Computed values

cubic perovskite PbTiO3 | r2SCAN meta-GGA | volume: 12.2 Å^3/atom [measured: PbTiO3 (P4mm): volume = 12.67 Å³/atom (158 K, diffraction)]